With r2SCAN, we obtain for cubic Ni₂AuBi [F4̄3m, no. 216] a density of states within about 0.2 eV of the Fermi level of 0.810 states/eV per atom and a mean Fermi velocity of 3.763 10⁵ m/s.

With AM05, we obtain for rhombohedral SbGaF₆ [R3̄, no. 148] a computed band gap of 3.9 eV.

Experimentally, HgS (F-43m) has a volume of 25.05 Å³/atom (diffraction). Calculations on trigonal HgS [P3m1, no. 156] with Stillinger-Weber (force field) yield a volume of 25 Å³ per atom.

Calculations on tetragonal Cs₃TaO₄ [I4̄2m, no. 121] with MACE-MPA-0 (machine-learned potential) yield an elastic constant C44 of 7.31 GPa, a Poisson's ratio (Hill average) of 0.384, a longitudinal speed of sound in a polycrystal of 2.654 km/s, a transverse speed of sound in a polycrystal of 1.152 km/s and an elastic Debye temperature of 127.5 K.

With PBEsol, we obtain for monoclinic BaSrBi₄O₁₂ [C2/m, no. 12] (ε_biax = -1.6% in the (001) plane) an energy relative to the unstrained cell of 2.862 meV/atom and a mean in-plane stress, positive in tension of -1.553 GPa.

Calculations on monoclinic Ca₂RuAsO₆ [C2/m, no. 12] with MACE-MPA-0 (machine-learned potential) yield a shear modulus (Hill average) of 41.56 GPa, a Young's modulus (Hill average) of 114.5 GPa, a Poisson's ratio (Hill average) of 0.378, a longitudinal speed of sound in a polycrystal of 6.458 km/s, a transverse speed of sound in a polycrystal of 2.862 km/s and an elastic Debye temperature of 425.7 K.

With PET-OMat-S (machine-learned potential), we obtain for NbRuMo6 [P4/mmm] (remark: without LO-TO splitting) a highest zone-center phonon of 254 cm⁻¹.

With LDA, we obtain for orthorhombic Ti₃Co₃RuAl [C222₁, no. 20] a computed band gap of 0.0 eV.

With LDA, we obtain for cubic HfMnRhGe [F4̄3m, no. 216] a volume of 14 Å³ per atom.

Calculations on AlScPt2Ga2 [P-3m1] with r²SCAN-L yield a volume of 16 Å³ per atom.

Calculations on orthorhombic Mn₃C [Pnma, no. 62] with SCAN yield a density of states within about 0.4 eV of the Fermi level of 1.083 states/eV per atom.

Calculations on triclinic SnGe₂C₃Si₂ [P1, no. 1] ((001) plane strained biaxially by +2.4%, remaining dimensions unchanged) with r²SCAN0 yield a computed band gap of 1.3 eV.